Q: What does CHGNet 0.3.0 (machine-learned potential) give for beta-lutetium borate?
A: The cell volume per atom is 11.3 Å^3/atom.
When LuBO3 (R-3c) is measured, the volume is 11.31 Å³/atom (diffraction).

Task: estimate the DFT-PBE result for Ti$_2$HfBa$_3$O$_9$ in Cmmm (-2% uniaxial strain parallel to [100]).
Answer: cell volume per atom 13.5 Å^3/atom

Task: estimate the RPBE result for ordered Mg$_{0.5}$Zn$_{0.5}$O in P3m1 ([1$\bar{1}$00] axis strained by -1.5%, remaining dimensions unchanged).
Answer: strain energy E$_s$ 1.726 meV per atom and uniaxial stress σ (positive in tension) -2.723 GPa

Task: estimate the DFT-PBE result for ordered In$_{0.75}$Ga$_{0.25}$P in P$\bar{4}$3m.
Answer: D$_{calc}$ 4.476 g/cm³, average nearest-neighbor distance 2.477 Å, unit-cell parameter a 5.844 Å and average distance from the In site to its 4 nearest neighbors 2.569 Å

Q: What does PET-OMat-S (machine-learned potential) give for GaIn$_2$PAs$_2$ in Immm?
A: The polycrystalline shear modulus in the Voigt-Reuss-Hill approximation is 23.89 GPa, the Young's modulus (Voigt–Reuss–Hill average) is 63.34 GPa, the ν$_H$ is 0.325, the longitudinal wave speed c$_L$ in a polycrystal is 3.875 km s⁻¹, the polycrystalline transverse sound velocity is 1.971 km s⁻¹ and the Debye temperature from elastic constants is 236.1 K.

Task: estimate the DFT-r2SCAN result for a sheet of TiSeTe (remark: doubtful).
Answer: E$_{vac}$ − E$_{VBM}$ 5.35 eV

Q: What does DFT (LDA) give for zirconium silicate (ZrSiO$_4$) in P4/nbm (remark: doubtful: it includes the strain energy of another functional's geometry)?
A: The formation energy from the elements is -3.49 eV/atom.
Experimentally, ZrSiO4 (I41/amd) has a formation enthalpy of -2024 kJ/mol, or -3.496 eV/atom (298 K, NIST-JANAF thermochemical tables).

Task: estimate the PET-MAD-S 1.6 (machine-learned potential) result for HgAgH$_3$ in Pm$\bar{3}$m.
Answer: lowest zone-center optical phonon frequency (negative if imaginary) -280.4 cm⁻¹